First-principles data

* tetragonal Au3Sc2Y (P4/mmm, no. 123): r²SCAN mean atomic volume 20.6 Å^3/atom
* tetragonal S5SnSr4 (I4/m, no. 87): PET-MAD-S 1.6 (machine-learned potential) bulk modulus B_0 54 GPa
* hexagonal CrIr3 (P63/mmc, no. 194), +2.25% strain along the [0001] axis, no transverse cell relaxation: LDA electronic DOS in a window of about ±0.2 eV centered on the Fermi energy 0.875 states/eV per atom, highest spin magnetic moment among all atomic sites 0.000 Bohr magnetons
* hexagonal AsU (P63/mmc, no. 194), initially wurtzite: HSE06 highest spin magnetic moment among all atomic sites 2.606 Bohr magnetons, energy relative to the Pm-3m phase 16.55 meV/atom, electronic DOS in a window of about ±0.2 eV centered on the Fermi energy 0.158 states/eV per atom, near-E_F spin polarization 46.34 % [experiment: AsU (NaCl type, Fm-3m): ordered moment 2.2 μB (for U, type IA phase, below 63 K)]
* tetragonal Fe2Ni9Si (P4/mmm, no. 123): HSE06 mean atomic volume 11.1 Å^3/atom
* monoclinic C2Ge3PbSi14 (Pm, no. 6), under biaxial strain of +1% in the (100) plane: r²SCAN mean atomic volume 19.7 Å^3/atom
* rhombohedral Al3In2N3P2 (R3m, no. 160), ε_[0001] = +3%, uniaxial: PBEsol calculated VBM–CBM gap 0.00 eV
* monoclinic InSSb3Te5 (Cm, no. 8): r²SCAN+rVV10 heat of formation -0.22 eV/atom
* orthorhombic MgS4V2 (Pnnm, no. 58): HSE06 calculated direct band gap 1.123 eV
* ZrRuCoMg (F-43m), on the lattice of ZrRuCoAl: HSE06 (remark: doubtful: the cells may be in different spin or electronic states, so their differences needn't come from the stated change) electronic DOS in a window of about ±0.2 eV centered on the Fermi energy 0.741 states/eV per atom
* orthorhombic Au2V (Cmcm, no. 63), under biaxial strain of +2.4% in the (010) plane: HSE06 calculated VBM–CBM gap 0.00 eV
* orthorhombic FeNa2S4Sn (Fmm2, no. 42): PET-OMat-S (machine-learned potential) bulk modulus B_0 37 GPa
* tetragonal Al5Co4Mo (P4/mmm, no. 123), -3% biaxial strain in (100), no Poisson relaxation: r²SCAN mean nearest-neighbour (NN) spacing 2.418 Å, minimum distance from Mo to its nearest neighbors 2.696 Å, largest Mo–ligand distance in the first coordination shell 2.818 Å
* tetragonal La2Sb (I4/mmm, no. 139): MACE-MPA-0 (machine-learned potential) mean atomic volume 32.9 Å^3/atom [experiment: volume 32.32 Å³/atom (diffraction)]
* rhombohedral AsSe3Tl3 (R3m, no. 160), ε_[1-100] = +1.5%, uniaxial: GW (G0W0@PBEsol) calculated direct band gap 0.945 eV [experiment: unstrained AsSe3Tl3 (R3m): band gap 1.3 eV]
* tetragonal FeMn2Pb (P4/mmm, no. 123): rMS-RPBEl mean atomic volume 15.9 Å^3/atom
* orthorhombic Co2Pd3RuSi3 (Amm2, no. 38): r²SCAN mean atomic volume 13.2 Å^3/atom
* triclinic C10H22MnN4O16P4 (P-1, no. 2), at 2.5 gigapascals: SOGGA net magnetic moment μ 0.09 μB per atom
* orthorhombic Mn4NbZr3 (Pmmm, no. 47): MACE-MPA-0 (machine-learned potential) bulk modulus B_0 131 GPa
* cubic CdCo3O12V4 (Im-3, no. 204): PBEsol (remark: doubtful) mean atomic volume 9.4 Å^3/atom
* orthorhombic CdCs2Se3SnTe (Cmm2, no. 35): HSE06 D_calc 4.923 g/cm^3, mean nearest-neighbour (NN) spacing 2.865 Å, a-axis length 12.34 Å, lattice constant b 12.89 Å, c-axis lattice parameter 7.309 Å
* hexagonal FePb (P6/mmm, no. 191), 120-degree spin ordering: PBEsol electronic DOS in a window of about ±0.2 eV centered on the Fermi energy 1.258 states/eV per atom, highest spin magnetic moment among all atomic sites 1.941 Bohr magnetons
* trigonal OPb2V6 (P-3m1, no. 164): PBEsol+DMFT maximum dynamically screened moment of a d shell in the paramagnetic state 0.233 Bohr magnetons, largest instantaneous d-shell magnetic moment 1.885 Bohr magnetons, mass enhancement factor 1.405
* Ag3AsO3 (R3c), +1.5% biaxial strain in the (0001) plane, other dimensions held: HSE06 calculated VBM–CBM gap 2.90 eV